formula & symmetry & measured & theory & volume per atom [Å^3/atom] \\
\hline
tetragonal Al$_2$GaInSb$_4$ & No. 82 & - & r²SCAN+rVV10 & 30.2 \\
orthorhombic LaP$_5$O$_{14}$ & No. 53 & - & DFT (r2SCAN) & 13.4 \\
tetragonal FeMg$_2$F$_6$ & No. 136 & - & r²SCAN+U & 11.3 \\
CrB4 & Immm & volume 7.48 Å³/atom (293 K, diffraction) & DFT (r2SCAN) & 7.4 \\
hexagonal Y$_3$N$_2$Te & No. 194 & - & DFT (r2SCAN) & 18.7 \\
HgZn2Sb3 & P21/c & - & DFT (r2SCAN) & 27.3 \\
cubic Ga$_{16}$Ni$_7$Sc$_6$ & No. 225 & - & DFT (r2SCAN) & 15.0 \\
epsilon-Cu3Sn & Pmmn & volume 14.05 Å³/atom (diffraction) & DFT (r2SCAN) & 14.0 \\
Sn5TeS4 & Cmc21 & - & DFT (r2SCAN) & 27.8 \\
cubic TaLiCs$_2$O$_4$ & No. 223 & - & PBE0 & 26.5 \\
rhombohedral Ti$_5$Al$_3$N$_9$H$_2$ & No. 160 & - & DFT (r2SCAN) & 10.7 \\
WSiP3 & P3m1 & - & rev-vdW-DF2 & 18.0 \\
hexagonal Al$_2$Mo & No. 180 & - & DFT (r2SCAN) & 15.2 \\
rhombohedral AlAsTe$_3$ & No. 160 & - & HSEsol & 27.0 \\
Ti2BN & Cmcm & - & DFT (r2SCAN) & 10.1 \\
CuAu-ordered AlInAs$_2$ & - & - & hybrid DFT (HSE06) & 25.5 \\
rhombohedral Al$_5$Se$_8$ & No. 166 & - & r²SCAN+rVV10 & 20.9 \\
K3TaNb2B6O18 & Pc & - & DFT (r2SCAN) & 13.2 \\
orthorhombic Sc$_4$As$_3$Te & No. 65 & - & r²SCAN+rVV10 & 21.4 \\
SrSc2Se4 & P2/m & - & r²SCAN+rVV10 & 26.8 \\
rhombohedral Sn$_3$InLaSe$_5$ & No. 160 & - & DFT (r2SCAN) & 29.6 \\
rhombohedral Sc$_3$B$_3$N & No. 166 & - & DFT-PBEsol & 11.3 \\
monoclinic Ga$_2$TlKTe$_3$ & No. 10 & - & r²SCAN+rVV10 & 33.5 \\
cubic Hf$_4$ZnSe$_8$ & No. 216 & - & DFT (r2SCAN) & 24.3 \\
RbZnIn2P3 & P42/mmc & - & DFT (r2SCAN) & 26.1 \\
orthorhombic Lu$_3$GdO$_6$ & No. 73 & - & DFT (r2SCAN) & 14.3 \\
rhombohedral Sb$_2$Se$_2$S & No. 160 & - & r²SCAN+rVV10 & 26.2 \\
Al4Rh2O9 & P-3c1 & - & DFT (r2SCAN) & 9.2 \\
kagome Sn$_2$Fe$_3$ & - & - & DFT (r2SCAN) & 16.4 \\
monoclinic HfOS & No. 12 & - & r²SCAN+rVV10 & 15.0 \\
orthorhombic ScSi & No. 62 & - & DFT (r2SCAN) & 18.1 \\
cubic PaRbO$_3$ & No. 221 & - & hybrid DFT (HSE06) & 16.7 \\